Computed values

At the rev-vdW-DF2 level, Sb2As2Te3 [Pm] (at 1.5 GPa) shows a V/N of 28.1 Å3/atom.
At the DFT-PBEsol level, Sn3Zn4SiP8 [C2] shows a V/N of 21.4 Å3/atom.
According to MACE-MPA-0 (machine-learned potential), Fe6PtPd intermetallic [C2/m] (C2/m order) has an E_f of -0.01 eV/atom.
According to AM05, barium calcium technetium oxide (Ba2CaTcO6) [I4/m] (remark: doubtful: it includes the strain energy of another functional's geometry) has an E_f of -2.54 eV/atom.
At the WC level, NiAl3 intermetallic [Pmmm] (+1.6% biaxial strain in the (001) plane) shows a D(E) averaged from about 0.2 eV below to about 0.2 eV above EF of 0.418 states/eV per atom and an average band velocity magnitude at EF of 7.387 10⁵ m/s.
At the PBEsol+DMFT level, anti-CdI2-type Ti2O [P-3m1] shows a maximum PM-phase persistent d-shell moment of 0.081 μ_B, a maximum equal-time d-shell moment of 1.575 μ_B and an effective mass enhancement of 1.221.
According to SevenNet-0 (machine-learned potential), Nb6GaPt [Pm-3] has an aggregate compressional wave velocity VP of 4.976 km/s, a vt (polycrystal) of 2.207 km/s and a θD from elastic constants of 284.8 K.
According to DFT-PBEsol, lanthanum platinum phosphide (La2Pt8P) [Amm2] (+2.4% uniaxial strain along [100]) has a D(E) averaged from about 0.4 eV below to about 0.4 eV above EF of 0.465 states/eV per atom, a strain energy of 6.787 meV per atom and a uniaxial stress (+ tensile, − compressive) of 4.980 GPa.
At the vdW-DF-cx level, Li2Ba7Sn2P12O40 [P-1] (remark: doubtful) shows a directionally averaged hole effective mass (harmonic mean) of 8.359 m_e.
According to DFT-r2SCAN, Pb2Ge3O8 [C2/m] (remark: doubtful) has a directionally averaged hole effective mass (harmonic mean) of 0.849 m_e.
At the MACE-MPA-0 (machine-learned potential) level, MnNi2Al5 intermetallic [I4/mmm] shows a V/N of 13.3 Å3/atom.
According to DFT-PBEsol, Rb2TaBr6 [Fm-3m] has a min. optical phonon freq. at Γ (imag. as negative) of 22.01 cm⁻¹.
At the DFT-r2SCAN level, V2CoIrSi2 [P-4m2] (+1% uniaxial strain along [110]) shows a strain energy of 0.908 meV per atom and a uniaxial stress (+ tensile, − compressive) of 2.076 GPa.
At the MACE-MPA-0 (machine-learned potential) level, lanthanum phosphide (LaP2) [Fm-3m] shows a min. optical phonon freq. at Γ (imag. as negative) of 149.8 cm⁻¹.
According to DFT-r2SCAN, BeSe [P63/mmc] (at 6 GPa) has an electron band mass of 0.39 m_e.
At the DFT-r2SCAN level, Zr2AuGa3 intermetallic [R-3m] (+2.4% biaxial strain in the (11-20) plane, other dimensions held) (remark: doubtful) shows a strain energy of 18.58 meV per atom.
At the GFN1-xTB (tight binding) level, NiAs-type AlAs [P63/mmc] (-2% uniaxial strain along [0001]) (remark: doubtful: it relaxed to a cell whose proportions differ from the given one's by over 8%) shows a strain energy of 2.446 meV per atom and a uniaxial stress (+ tensile, − compressive) of -3.016 GPa.
According to DFT-PBEsol, rock-salt ZnSe (at 8 GPa) has a D(E) averaged from about 0.2 eV below to about 0.2 eV above EF of 0.320 states/eV per atom and an average band velocity magnitude at EF of 5.286 10⁵ m/s.
According to r2SCAN+D3(BJ), C6H8O4 [P1] (at 2 GPa) (remark: doubtful) has an electron band mass of 2.56 m_e.
At the r2SCAN+D3(BJ) level, Nb3TeI7 [P3m1] (+0.8% uniaxial strain along [11-20]) shows a V/N of 32.3 Å3/atom.
At the optB88-vdW level, BaSr4Ca intermetallic [Amm2] shows a calculated band-gap energy of 0.00 eV.
At the MACE-MPA-0 (machine-learned potential) level, Cd3Ag2Zn intermetallic [Cmmm] shows a Hill shear modulus of 14.32 GPa, a polycrystalline Young's modulus (Hill) of 39.72 GPa, a Poisson's ratio (Hill) of 0.387, an aggregate compressional wave velocity VP of 2.950 km/s, a vt (polycrystal) of 1.268 km/s and a θD from elastic constants of 159.3 K.
In experiments on Co0.5Ni0.5 (alloy, fcc, Fm-3m), the saturation moment per atom is 1.173 μB (298 K). At the HISS level, CoNi intermetallic [P4/nmm] shows a net magnetization of 1.34 Bohr magnetons per atom.
At the DFT-HSE06 level, TiV2W intermetallic [Immm] (-3% biaxial strain in the (100) plane) shows a V/N of 14.2 Å3/atom.
According to DFT-HSE06, potassium tantalum selenide (KTaSe2) [P63/mmc] has an E_f of -1.06 eV/atom.
According to DFT-HSE06, RbCdBiBr6 [P312] has a V/N of 39.7 Å3/atom.
According to DFT-PBEsol, LaY4 [R-3m] has a V/N of 31.5 Å3/atom.
At the N12 level, Ru9Rh intermetallic [P-6m2] shows a D(E) averaged from about 0.2 eV below to about 0.2 eV above EF of 0.882 states/eV per atom.
At the rMS-RPBEl level, C4H6O2 [P21/c] (at 3 GPa) (remark: doubtful) shows an electron band mass of 6.43 m_e.
As measured, Cu2Sn0.5Si0.5S3 (alloy, Cc) has a band gap of 1.4 eV. According to CAM-B3LYP, SnCu4SiS6 [Cm] has a calculated direct gap Eg,dir of 3.391 eV.
According to DFT (LDA), Co5Ni intermetallic [Cmmm] (remark: doubtful: it includes the strain energy of another functional's geometry) has an E_f of 0.06 eV/atom.
At the DFT-r2SCAN level, cadmium mercury zinc sulfide (CdHg2ZnS4) [P3m1] shows a V/N of 24.3 Å3/atom.